First-principles data

The (111) surface of Mo3Ni (Pm-3m) (6.6 Å film) was studied in GGA-PBE, where its workfunction equals 4.79 eV.
Within r2SCAN+SOC, the (001) surface of ThB12 (Fm-3m) (11.3 Å film) is found to have a workfunction of 4.96 eV.
The (001) surface of rock-salt NbC (Fm-3m) (11.1 Å film) was studied in GGA-PBEsol, where its workfunction equals 3.78 eV. In experiments on NbC (Fm-3m), the work function is 4.02 eV (298 K).
A (010) slab of NiCoSi2 (#31) (thickness t = 15.5 Å) was studied in r²SCAN, where its workfunction equals 5.01 eV.
A (010) slab of W2GeSi3 (#65) (thickness t = 11.9 Å) was studied in GGA-PBEsol, where its workfunction equals 4.46 eV.
A (100) slab of Ti8CN3 (#65) (thickness t = 10.4 Å) was studied in GGA-PBEsol, where its workfunction equals 3.51 eV.
Within GGA-PBEsol, a (100) slab of Ti2SiGe (around 7 Å in thickness, indices relative to the ordered structure's axes) is found to have a workfunction of 3.99 eV.
Within r2SCAN+rVV10, a (010) slab of TiHf2N3 (#71) (thickness t = 6.7 Å) is found to have a workfunction of 2.35 eV.
Within PW91, a (110) slab of ZrTiC2 (#123) (thickness t = 15.9 Å) is found to have a workfunction of 3.93 eV.
A (001) slab of Zr3CN2 (#139) (thickness t = 14.0 Å) was studied in GGA-PBE, where its workfunction equals 2.48 eV.
Within GGA-PBEsol, a (110) slab of GeSe2 (germanium(IV) selenide) (~7 Å thick) is found to have a workfunction of 4.81 eV.
A (11-20) slab of CrNbHfN3 (#156) (thickness t = 6.3 Å) was studied in r²SCAN (remark: doubtful), where its workfunction equals 3.46 eV.
A (100) slab of CuAl (~11 Å thick, outermost Al replaced by In) was studied in DFT-LDA, where its workfunction equals 4.42 eV.
A (100) slab of NiPtGe2 (#31) (thickness t = 3.6 Å) was studied in GGA-PBE, where its workfunction equals 4.91 eV.
Within DFT-LDA, a (001) slab of NiSi (nickel monosilicide) (#59) (thickness t = 18.7 Å) is found to have a workfunction of 4.76 eV. In experiments on NiSi (Pnma), the work function is 4.84 eV (approximate value).
Within PBE+D3(BJ), the (11-20) surface of SrCu2Ga (R-3m) (4.2 Å film) is found to have a workfunction of 3.24 eV.
A (10-10) slab of Ru2B3 (#194) (thickness t = 5.0 Å) was studied in r2SCAN+D3(BJ)-ATM, where its workfunction equals 5.05 eV.
Within PBEsol+D3, an atomically thin sheet of GaCuI4 (#12) (2-layer) is found to have a workfunction of 5.02 eV.
A (10-10) slab of AuMg5 (#155) (thickness t = 6.2 Å) was studied in r²SCAN, where its workfunction equals 3.52 eV.
A sheet of NbSe2 was studied in GGA-PBEsol, where its workfunction equals 4.96 eV.
Within DFT-LDA, a (001) slab of PdPtSe2S2 (#14) (thickness t = 11.3 Å) is found to have a workfunction of 4.86 eV.
Within PW91, a (001) slab of monoclinic trinickel tetraselenide (thickness t = 10.5 Å) is found to have a workfunction of 5.13 eV.
Within r²SCAN, a (110) slab of B2 RuAl (#221) (thickness t = 8.5 Å) is found to have a workfunction of 4.73 eV.
Within GGA-PBEsol, a (001) slab of Fe2MgO3 (#139) (thickness t = 19.3 Å) is found to have a workfunction of 3.29 eV.
Within GGA-PBE, the (010) surface of PdSe2 (Pa-3) (12.5 Å film) is found to have a workfunction of 4.75 eV. When PdSe2 (puckered pentagonal layered, Pbca) is measured, the work function is 4.88 eV (film, 20 layers, Kelvin probe force microscopy).
An atomically thin sheet of NbO2 (niobium(IV) oxide) (#194) (2-layer) was studied in r²SCAN, where its workfunction equals 7.22 eV.
The (11-20) surface of δ-WN (P-6m2) (8.6 Å film) was studied in GGA-PBE, where its workfunction equals 4.47 eV. Experiment gives WN (phase not stated) a work function of 5 eV.
Within GGA-PBEsol, the (010) surface of FeNiB2 (P21/m) (9.0 Å film) (remark: doubtful: the k-mesh, or the interpolation on it, may be too coarse) is found to have a workfunction of 5.30 eV.
Within LDA+SOC, an atomically thin sheet of HfSeTe (#156) (2-layer) (remark: doubtful) is found to have a workfunction of 4.98 eV.
Within r²SCAN, the (11-20) surface of AgInSn (P3m1) (3.5 Å film) is found to have a workfunction of 4.45 eV.
A (010) slab of TiAl (titanium monoaluminide) (#12) (thickness t = 4.4 Å) was studied in GGA-PBE, where its workfunction equals 3.21 eV.
Within GGA-PBEsol, a (100) slab of Ru2PAs (#31) (thickness t = 6.4 Å) is found to have a workfunction of 4.87 eV.